Calculated properties

| formula | space group | case | functional | computed direct band gap [eV] | expt. |
|---|---|---|---|---|---|
| Ta2O5 | Pmmn | (100) surface, 7.7 Å film | DFT (PBEsol) | 3.080 | bulk Ta2O5 (Amm2): band gap 4.0 eV (powder, diffuse reflectance) |
| cubic CsO4Cl | F-43m | - | PBE0@PBE | 8.246 | - |
| HfZrS4 | P2/m | 2D sheet, number of layers: 2 | LDA (VWN) | 0.894 | - |
| NaSnP | P63mc | - | DFT-LDA | 1.250 | - |
| TiSnO4 | Cmmm | - | hybrid DFT (HSE06) | 3.200 | - |
| MoSeTe | Cm | sheet, 2 layers | hybrid DFT (HSE06) | 1.391 | - |
| MgSiSb2 | Pna21 | (010) surface, 4.5 Å film | HSE06@PBE | 1.414 | - |
| W2SSe3 | P21/m | 2D sheet, number of layers: 1 | PBE+D3(BJ) | 1.667 | - |
| MgCd2ZnS4 | P3m1 | - | DFT (PBEsol) | 1.452 | - |
| CsKO | F-43m | (110)-oriented surface, 9.3 Å thick film | HSE06@PBE | 2.357 | - |
| A-type Y2O3 | P-3m1 | - | DFT (PBE) | 4.488 | Y2O3 (Ia-3): band gap 5.6 eV (approximate) |
| chalcopyrite ZnGeAs2 | I-42d | (110) surface, 10.2 Å film | DFT (PBE) | 0.663 | bulk ZnGeAs2 (chalcopyrite, I-42d): band gap 1.15 eV (300 K) |
| GaAl2P2N | Imm2 | (100) surface, 9.0 Å film | AM05 | 0.831 | - |
| HfSiO4 | I41/amd | (110) surface, 9.3 Å film | DFT (PBE) | 4.468 | - |
| AlNbN2Br2 | Pm | - | rSCAN | 2.256 | - |
| TaNbO5 | P21/m | - | DFT (PBE) | 2.960 | - |
| SnGeO4 | Cmmm | (100)-oriented surface, 12.9 Å thick film | PBE+D3 | 0.878 | - |
| thenardite (Na2SO4) | Fddd | (001)-oriented surface, 6.2 Å thick film | DFT (PBEsol) | 4.798 | - |
| WMoTe4 | Cm | 2D sheet, number of layers: 2 | HSE06@PBE | 1.483 | - |
| wurtzite AlP | - | - | DFT-LDA | 2.228 | AlP (F-43m): smallest direct gap 3.56 eV (300 K) |
| corundum-type Ga2O3 | - | (0001)-oriented surface, 4.5 Å thick film | HSE06@PBE | 3.925 | bulk Ga2O3 (corundum, R-3c): smallest direct gap 5.32 eV |
| HfSSe | P3m1 | sheet, 5 layers | HSE06@PBE | 2.507 | - |
| GaAl2PAs2 | P3m1 | (11-20)-oriented surface, 4.0 Å thick film | PBE+D3(BJ) | 2.025 | - |
| HfZrSe4 | I-4m2 | (100)-oriented surface, 5.3 Å thick film | DFT (PBEsol) | 0.907 | - |